Computed values

When Zr₂AlC MAX phase (under biaxial strain of -2% in the (0001) plane) is calculated with r2SCAN, the out-of-plane strain ε_⊥ for the (0001) orientation is 1.113 %. We ran AM05 on Ni8In2Se (P4/mmm) (on the lattice of Pd8In2Se) (remark: doubtful) and found that its density of states within about 0.4 eV of the Fermi energy is 1.081 states/eV per atom. We ran PET-OMat-S (machine-learned potential) on PtPdGeSi (#31) (ε_[001] = +2%, uniaxial) and found that its volume per atom is 16.1 Å3/atom. When Zn₂SeTe (#160) is calculated with rev-vdW-DF2, the volume per atom is 26.0 Å3/atom. We ran r2SCAN on Cr3Si (Pm-3n) (+2% biaxial strain in the (110) plane) and found that its calculated VBM–CBM gap is 0.00 eV. As measured, unstrained Cr3Si (A15, Pm-3n) has a band gap of 0 eV (metallic, no gap). We ran SevenNet-0 (machine-learned potential) on AlGa₃N₄ (#221) and found that its formation energy from the elements is -0.38 eV atom⁻¹. When WS₂ (#31) is calculated with PBE+D3(BJ), the formation energy from the elements is -0.76 eV atom⁻¹. Measurements on WS2 (P63/mmc) find a formation enthalpy of -0.8962 eV/atom (thermochemical tables). We ran PBE on Sn₂Si₃C₂Ge₃ (#44) and found that its a-axis length is 3.236 angstrom, its lattice parameter b is 4.018 angstrom, its unit-cell parameter c is 28.99 angstrom, its ρ is 4.966 g cm⁻³ and its nearest-neighbor distance averaged over all atoms is 2.199 angstrom. When Pb₂ScNbO₆ (#123) is calculated with r2SCAN+rVV10 (remark: doubtful: it includes the strain energy of another functional's geometry), the formation energy from the elements is -2.53 eV atom⁻¹. When Ti₅CN₄ (#166) (under biaxial strain of +2% in the (0001) plane) is calculated with PBEsol, the density of states within about 0.2 eV of the Fermi energy is 0.384 states/eV per atom, the E_strain is 13.24 meV/atom and the average in-plane stress (tensile positive) is 11.11 GPa. When CoPt (Pm-3m) is calculated with PBE, the density of states within about 0.2 eV of the Fermi energy is 1.627 states/eV per atom, the Fermi-surface average of v_F is 2.450 10⁵ m/s, the spin polarization near E_F is -86.60 % and the largest local spin magnetic moment μ_spin is 1.961 Bohr magnetons. Experiment gives CoPt (CuAuI type, P4/mmm) an ordered moment of 1.6 μB (for Co, atomically ordered). We ran r2SCAN on BaAgAs (#194) and found that its volume per atom is 28.0 Å3/atom. In experiments on it, the volume is 27.32 Å³/atom (diffraction). We ran PBE on MgHgF₄ (#65) (under biaxial strain of -0.8% in the (100) plane) and found that its min. optical phonon freq. at Γ (imag. as negative) is 35.64 1/cm and its mean clamped-ion dielectric constant is 2.635. We ran HSE06 on Au₂BiScO₄ (#164) and found that its calculated direct gap E_g,dir is 2.905 eV. When ZnGeNAs (#156) (at 2.5 GPa) is calculated with PBEsol, the density of states within about 0.2 eV of the Fermi energy is 0.502 states/eV per atom. When Cd₅ZnO₆ (#164) (under biaxial strain of +1.5% in the (0001) plane) is calculated with PBEsol+D3, the volume per atom is 12.4 Å3/atom.